crystal & symmetry & system & measured & theory & remark & result \\
\hline
Tl$_2$MnSnTe$_4$ & I$\bar{4}$2m & - & - & HSEsol & - & highest spin moment of any atom 4.476 μB \\
AgHg2GaTe4 & I-4 & - & - & r²SCAN & - & volume 33.0 Å^3/atom \\
Pb$_3$F$_4$Br$_2$ & P$\bar{3}$m1 & - & - & DFT-LDA & - & lowest optical-branch frequency at the BZ center (negative for an imaginary mode) 28.67 1/cm \\
Ga$_2$AlN$_2$P & P6$_3$mc & -1.5% uniaxial strain parallel to [1$\bar{1}$00] & - & r²SCAN+rVV10 & - & a 3.349 Å; cell parameter along the c axis 16.85 Å; ρ 4.527 g/cm³; average distance from each atom to its closest neighbor 1.982 Å; shortest Ga nearest-neighbour distance 1.944 Å; maximum distance from Ga to its first-shell neighbors 2.038 Å \\
CoCu$_3$C$_6$N$_6$ & P$\bar{3}$1m & - & - & r²SCAN & - & ΔH$_f$ 0.23 eV/atom \\
ordered Si$_{0.5}$Ge$_{0.5}$S$_2$ & P1 & - & - & r²SCAN & - & ΔH$_f$ -0.59 eV/atom \\
Ag$_3$Cu$_3$Pt & Cmcm & - & - & EAM (force field) & - & volume 14.3 Å^3/atom \\
CoIn2TiO6 & R3 & +2.25% biaxial strain in the (0001) plane, other dimensions held & - & HSE & - & highest spin moment of any atom 2.720 μB \\
ordered Mg$_{0.75}$Zn$_{0.25}$O & Cmmm & - & - & GGA-PBEsol & - & Voigt–Reuss–Hill shear modulus 105.5 GPa; modulus of elasticity (Hill average) 260.8 GPa; Poisson's ratio ν$_H$ in the Hill approximation 0.236; aggregate compressional wave velocity V$_P$ 8.284 km/s; S-wave velocity of the polycrystalline material 4.871 km/s; θ$_D$ from the mean sound velocity 760.5 K \\
Cr6Al2O & P-3m1 & - & - & MACE-MPA-0 (machine-learned potential) & doubtful: it relaxed to a cell whose proportions differ from the given one's by over 8% & elastic stiffness constant C$_{44}$ 75.76 GPa; Poisson's ratio ν$_H$ in the Hill approximation 0.282; aggregate compressional wave velocity V$_P$ 5.509 km/s; S-wave velocity of the polycrystalline material 3.035 km/s; θ$_D$ from the mean sound velocity 395.1 K \\
ilmenite-type CuVO3 & R-3 & +3% uniaxial strain along [0001] & - & MACE-MPA-0 (machine-learned potential) & - & elastic strain energy 4.867 meV/atom; uniaxial stress σ (positive in tension) 4.758 GPa \\
ordered W$_{0.75}$Mo$_{0.25}$Si$_2$ & Cmmm & - & - & r²SCAN & - & calculated band gap 0.00 eV \\
VSnSe$_3$Te & Pm & - & - & PBEsol+DMFT & - & largest persistent d-electron local moment in the paramagnet 1.246 μB; largest instantaneous d-shell magnetic moment 2.130 μB; quasiparticle mass enhancement 2.039 \\
Au$_2$Cu & Fmmm & ordered I4/mmm structure & - & r²SCAN & - & optical extinction coefficient at a wavelength of 589 nm 3.024; optical extinction coefficient at a wavelength of 193 nm 1.513 \\
AgHg$_2$InSe$_4$ & P1 & - & - & PET-MAD-S 1.6 (machine-learned potential) & - & Voigt–Reuss–Hill shear modulus 11.37 GPa; modulus of elasticity (Hill average) 31.45 GPa; largest normal-mode wavenumber at the simulation cell's Brillouin-zone center 208.4 1/cm; energy relative to the I$\bar{4}$2m ordering 5.247 meV/atom; Poisson's ratio ν$_H$ in the Hill approximation 0.382; aggregate compressional wave velocity V$_P$ 2.972 km/s \\
Ca$_8$Cu & Fm$\bar{3}$m & - & - & PET-OMat-S (machine-learned potential) & without LO-TO splitting & maximum zone-center phonon frequency (no LO-TO splitting) 190 1/cm \\
LuSnO & P4/nmm & - & - & PBEsol+U & - & volume 18.8 Å^3/atom \\
MgMnIn$_4$Se$_8$ & R3m & - & - & PET-OMat-S (machine-learned potential) & not the ground state & elastic stiffness constant C$_{44}$ 13.81 GPa; Poisson's ratio ν$_H$ in the Hill approximation 0.347; aggregate compressional wave velocity V$_P$ 3.723 km/s; S-wave velocity of the polycrystalline material 1.801 km/s; θ$_D$ from the mean sound velocity 201.8 K \\
Co$_5$PtCu & I4mm & - & - & HSE & doubtful: the cell isn't fully relaxed & volume 12.4 Å^3/atom \\
Rh$_2$Pt$_5$ & C2/m & -1% uniaxial strain parallel to [100] & - & GGA-PBEsol & - & electronic density of states near the Fermi level (within about 0.2 eV) 1.798 states/eV per atom; elastic strain energy 1.150 meV/atom; uniaxial stress σ (positive in tension) -2.569 GPa \\
Li$_2$ZnTi$_3$O$_8$ & P2$_1$3 & - & - & rigid-ion Morse (force field) & - & volume 10.6 Å^3/atom \\
Mn$_3$Pd$_5$ & P4/mmm & magnetic ordering: ferromagnetic & - & DFT-LDA & - & magnetic moment 1.66 Bohr magnetons per atom \\
Ti$_6$IrCu & I4/mmm & - & - & PET-MAD-S 1.6 (machine-learned potential) & - & lowest optical-branch frequency at the BZ center (negative for an imaginary mode) 83.77 1/cm \\
C3H6N10O3 & P1 & at 2 GPa & C3H6N10O3 (P1) at ambient pressure: volume 9.53 Å³/atom (296 K, diffraction) & HSE06+D3(BJ) & - & volume 8.7 Å^3/atom \\
Ti$_3$Pd$_5$ & P4/mmm & under an applied pressure of 15 GPa & - & vdW-DF3-opt1 & - & volume 14.1 Å^3/atom \\
gamma-Ca2SiO4 & Pnma & - & - & r²SCAN & - & CBM effective mass 0.57 m0 \\
AgCuIn$_2$S$_4$ & I$\bar{4}$2m & - & - & HSE & - & volume 22.9 Å^3/atom \\
Na$_3$NbS$_2$Se$_2$ & Cmm2 & at the lattice parameters of Ag$_3$NbS$_2$Se$_2$ & - & r²SCAN & - & calculated band gap 2.52 eV \\
PuIn$_2$ & Cmmm & +2.25% (100) biaxial strain & - & HSEsol & not the ground state & electronic density of states near the Fermi level (within about 0.4 eV) 0.438 states/eV per atom \\
Cd$_2$ZnS$_2$Se & Imm2 & - & - & GGA-PBEsol & - & volume 23.9 Å^3/atom \\
Zn$_4$AlGaO$_7$ & P6$_3$/mmc & - & - & HSE & - & calculated band gap 3.04 eV \\
YPd$_4$Cu$_2$Si & R$\bar{3}$m & -1.5% (0001) biaxial strain & - & GGA-PBEsol & - & volume 14.7 Å^3/atom \\